Simulation summary

r²SCAN+rVV10 run on monoclinic Mo2O5F2 (space group Cm, #8) finished: shear modulus μ = 29 GPa, modulus of elasticity = 75 GPa
r²SCAN+U run on Cu2Zn3O5 (space group I-4m2) finished: shear modulus μ = 28 GPa, modulus of elasticity = 80 GPa
DFT-r2SCAN run on hexagonal LiMgB3C3 (space group P6322, #182) finished: shear modulus μ = 127 GPa, modulus of elasticity = 304 GPa
DFT-r2SCAN run on rhombohedral La3Y9Sc7Ga12SbO48 (space group R3, #146) finished: shear modulus μ = 74 GPa, modulus of elasticity = 191 GPa
DFT-r2SCAN run on monoclinic YNbO4 (space group P2/c, #13) finished: shear modulus μ = 70 GPa, modulus of elasticity = 183 GPa
DFT-r2SCAN run on orthorhombic Sc6Ag5 (space group Immm, #71) finished: shear modulus μ = 28 GPa, modulus of elasticity = 74 GPa
r²SCAN+rVV10 run on NbPTe (space group Immm) finished: shear modulus μ = 65 GPa, modulus of elasticity = 158 GPa
DFT-r2SCAN run on cubic LiSc3O3N (space group Pm-3m, #221) finished: shear modulus μ = 140 GPa, modulus of elasticity = 337 GPa
DFT-r2SCAN run on tetragonal Sc4Ru2ZnAl (space group P4/mmm, #123) finished: shear modulus μ = 45 GPa, modulus of elasticity = 119 GPa
DFT-r2SCAN run on Os4Ga2Al2Ge3 (space group P-4c2) finished: shear modulus μ = 107 GPa, modulus of elasticity = 273 GPa
DFT-r2SCAN run on TaNbO3F3 (space group R3m) finished: shear modulus μ = 66 GPa, modulus of elasticity = 172 GPa
DFT-r2SCAN run on tetragonal Cu2FeSiSe4 (space group I-42m, #121) finished: shear modulus μ = 29 GPa, modulus of elasticity = 76 GPa
r²SCAN+U run on CrIrF6 (space group R-3) finished: shear modulus μ = 36 GPa, modulus of elasticity = 89 GPa
DFT (LDA) run on hexagonal Hf3VB8 (space group P6/mmm, #191) finished: shear modulus μ = 260 GPa, modulus of elasticity = 597 GPa
DFT-r2SCAN run on tetragonal Ta5As4 (space group I4/m, #87) finished: shear modulus μ = 80 GPa, modulus of elasticity = 200 GPa
DFT-r2SCAN run on Ta3Sb (space group Pm-3n) finished: shear modulus μ = 92 GPa, modulus of elasticity = 238 GPa
DFT-PBEsol run on Ti5PS4 (space group P-6m2) finished: shear modulus μ = 112 GPa, modulus of elasticity = 271 GPa
r²SCAN+U run on Cu2Ta4O11 (space group P1) finished: shear modulus μ = 84.7 GPa, modulus of elasticity = 222 GPa
DFT-r2SCAN run on rhombohedral YAuO2 (space group R-3m, #166) finished: shear modulus μ = 28 GPa, modulus of elasticity = 79 GPa
r²SCAN+rVV10 run on tetragonal NdPO4 (space group I41/amd, #141) finished: shear modulus μ = 48 GPa, modulus of elasticity = 129 GPa; vs expt.: NdPO4 (P21/c): shear modulus = 63 GPa (polycrystal), Young's modulus = 164 GPa (polycrystal)
DFT-r2SCAN run on orthorhombic ordered Sc0.5Al0.5N (space group Pna21, #33) finished: shear modulus μ = 67 GPa, modulus of elasticity = 178 GPa
DFT-r2SCAN run on DyCu2Ge2 (space group I4/mmm) finished: shear modulus μ = 62 GPa, modulus of elasticity = 157 GPa
DFT-r2SCAN run on monoclinic Mg6SeS5 (space group C2/m, #12) finished: shear modulus μ = 55 GPa, modulus of elasticity = 134 GPa
DFT-r2SCAN run on cubic Ra2Sn (space group Fm-3m, #225) finished: shear modulus μ = 10 GPa, modulus of elasticity = 25 GPa
r²SCAN+rVV10 run on monoclinic Tl6Ti2O6S (space group P21/m, #11) finished: shear modulus μ = 10 GPa, modulus of elasticity = 26 GPa
DFT-r2SCAN run on monoclinic Pa2Fe3Co (space group Cm, #8) finished: shear modulus μ = 35 GPa, modulus of elasticity = 95 GPa
DFT-r2SCAN run on rhombohedral PbHf(BO3)2 (space group R-3, #148) finished: shear modulus μ = 50 GPa, modulus of elasticity = 130 GPa
r²SCAN+rVV10 run on rhombohedral InMo3Tc3Se8 (space group R3, #146) finished: shear modulus μ = 37 GPa, modulus of elasticity = 92 GPa
DFT-r2SCAN run on K8Ba4Y4Se11SI3Br (space group Pm) finished: shear modulus μ = 19 GPa, modulus of elasticity = 46 GPa
DFT-r2SCAN run on rhombohedral BeHg6 (space group R-3, #148) finished: shear modulus μ = 5 GPa, modulus of elasticity = 16 GPa
r²SCAN+rVV10 run on cubic La3Sn (space group Pm-3m, #221) finished: shear modulus μ = 26 GPa, modulus of elasticity = 65 GPa
DFT-r2SCAN run on monoclinic BiBO3 (space group Cc, #9) finished: shear modulus μ = 39 GPa, modulus of elasticity = 100 GPa